vdW-DF2 gives TiWZn$_6$ (space group P4/mmm) an electronic DOS in a window of about ±0.2 eV centered on the Fermi energy of 0.411 states/eV per atom.
PBE0@PBE predicts that wurtzite gallium(III) arsenide (space group P6$_3$mc) has a computed band gap of 1.92 eV. Measurements on GaAs (phase not stated) find a band gap of 1.4 eV (n+ layer, rounded value).
GW (G0W0@PBE) gives Ga$_3$AlP$_3$Sb (space group Pmm2) a computed minimum direct energy gap of 1.392 eV.
r2SCAN predicts that Li$_3$Fe$_3$PdO$_8$ (space group R$\bar{3}$m) (+0.8% biaxial strain in the (0001) plane) has an out-of-plane strain normal to (0001) of -0.522 %.
PBEsol gives rock-salt HfC (space group Fm-3m) (+1% biaxial strain in the (110) plane, other dimensions held) a computed band gap of 0.00 eV.
PET-OMAD-S (machine-learned potential) gives rock-salt niobium mononitride (remark: without LO-TO splitting) a highest-frequency Γ mode without LO–TO splitting of 442 1/cm.
PET-OMat-S (machine-learned potential) gives Pb5Ge11 (space group P3m1) a cell volume per atom of 29.9 Å³/atom.
GW (G0W0@PBE) predicts that InGaO$_3$ (space group R3c) (+1.6% biaxial strain in the (11-20) plane) has a computed band gap of 2.90 eV. Measurements on unstrained InGaO3 (β-Ga2O3 type, C2/m) find a band gap of 3.3 eV (approximate).
PBE+D3(BJ) gives ordered In$_{0.75}$Ga$_{0.25}$Se (space group P3m1) a computed band gap of 0.32 eV.
PBEsol gives CaZn$_2$P$_2$ (space group P$\bar{3}$m1) an effective mass of electrons of 0.32 m₀.
r2SCAN predicts that cadmium metavanadate (CdV$_2$O$_6$) (space group Fm$\bar{3}$m) has a cell volume per atom of 11.3 Å³/atom. Experimentally, CdV2O6 (C2/m) has a volume of 12.01 Å³/atom (diffraction).
EAM (force field) gives nickel monoaluminide (NiAl) (space group C2/m) a cell volume per atom of 12.3 Å³/atom. When NiAl (Pm-3m) is measured, the volume is 11.96 Å³/atom (diffraction).
SevenNet-0+D3(BJ) (machine-learned potential) gives Cd$_2$Zn$_2$S$_3$Se (space group R3m) an elastic modulus C$_{44}$ of 13.20 GPa, a Voigt-Reuss-Hill Poisson ratio ν$_{VRH}$ of 0.375, a longitudinal sound speed in the polycrystalline material of 4.248 km/s, a shear sound speed (polycrystalline) of 1.900 km/s and a Debye temperature derived from elastic moduli of 224.5 K.
LDA predicts that hexagonal NiSe (space group P63/mmc) has an electronic DOS in a window of about ±0.2 eV centered on the Fermi energy of 0.607 states/eV per atom and a mean carrier speed at the Fermi energy of 4.281 10⁵ m/s.
PET-MAD-S 1.6 (machine-learned potential) predicts that CZGSe (Cu$_2$ZnGeSe$_4$) (space group I$\bar{4}$) has a cell volume per atom of 21.8 Å³/atom. Experimentally, Cu2ZnGeSe4 (I-42m) has a volume of 21.73 Å³/atom (diffraction).
LDA predicts that GaAl2As3 (space group Imm2) has a cell volume per atom of 22.6 Å³/atom.
r2SCAN gives TaSi (space group P6$_3$/mmc) (at 3 GPa) (remark: doubtful) a mean carrier speed at the Fermi energy of 4.130 10⁵ m/s.
MACE-MPA-0 (machine-learned potential) gives Sr$_2$ZrPbO$_6$ (space group Fm$\bar{3}$m) a longitudinal sound speed in the polycrystalline material of 6.031 km/s, a shear sound speed (polycrystalline) of 3.254 km/s and a Debye temperature derived from elastic moduli of 436.6 K.
PBE gives Hf$_2$Ti$_2$Mn$_5$Ni$_3$ (space group P6$_3$/mmc) a cell volume per atom of 13.3 Å³/atom.
PBE predicts that BaHfGe$_2$O$_7$ (space group Imma) has a computed minimum direct energy gap of 2.193 eV.
PBEsol gives PbAl$_2$ZrO$_6$ (space group P4/mmm) (remark: without LO-TO splitting) a highest-frequency Γ mode without LO–TO splitting of 825 1/cm.
PBE gives Au$_3$Bi$_3$In$_2$Sn (space group P3m1) a lattice constant a of 4.827 Å, a unit cell dimension c of 12.26 Å, a crystal density of 10.51 g/cc, an average nearest-neighbor distance of 2.934 Å, a shortest Au nearest-neighbour distance of 2.833 Å and a maximum first-shell bond length around gold of 3.252 Å.
LDA gives NbV (space group Cmmm) (+2.25% shear strain between [100] and [001]) an electronic DOS in a window of about ±0.2 eV centered on the Fermi energy of 1.588 states/eV per atom and a mean carrier speed at the Fermi energy of 4.040 10⁵ m/s.
PBEsol predicts that ZrSiO4 (space group P-421m) (on the lattice of GeSiO4) has a computed minimum direct energy gap of 2.971 eV.
optB88-vdW predicts that ScInTe$_2$Se (space group P2/m) has a computed band gap of 0.00 eV.
CHGNet 0.3.0 (machine-learned potential) predicts that La$_2$FeAlO$_6$ (space group P4/mmm) has a lowest zone-centre optic mode frequency (negative when imaginary) of -88.99 1/cm.
PBE gives BaFeO$_3$ (space group Pm$\bar{3}$m) (+0.75% shear strain between [001] and [110]) an electronic DOS in a window of about ±0.2 eV centered on the Fermi energy of 0.229 states/eV per atom, an electron spin polarization in an energy window around E$_F$ of -15.05 %, a highest spin magnetic moment among all atomic sites of 2.811 μ_B, an elastic strain energy of 0.242 meV per atom and a shearing stress of 0.828 GPa.
PBE predicts that GaAlSb2 (space group Cm) (+1% biaxial strain in the (001) plane) has a maximum first-shell bond length around aluminum of 2.881 Å and an out-of-plane strain normal to (001) of -0.933 %.
PBE gives a nanosheet of SnSSe (remark: doubtful) a valence band maximum below the vacuum level of 6.00 eV.
MS2 predicts that Nb$_3$Cu (space group Pm$\bar{3}$m) (on the lattice of Zr3Cu) has an electronic DOS in a window of about ±0.2 eV centered on the Fermi energy of 1.592 states/eV per atom and a mean carrier speed at the Fermi energy of 2.966 10⁵ m/s.
SevenNet-l3i5 (machine-learned potential) gives PtCoGeSi (space group Pmc21) (-4.5% uniaxial strain along [100]) an elastic strain energy of 4.935 meV per atom and an axial stress under uniaxial loading (tensile positive) of -2.304 GPa.
PBEsol gives InNi$_3$ (space group Cmmm) (on the lattice of PdNi3) a computed band gap of 0.00 eV. As measured, unstrained InNi3 (P63/mmc) has a band gap of 0 eV (a metal, no gap).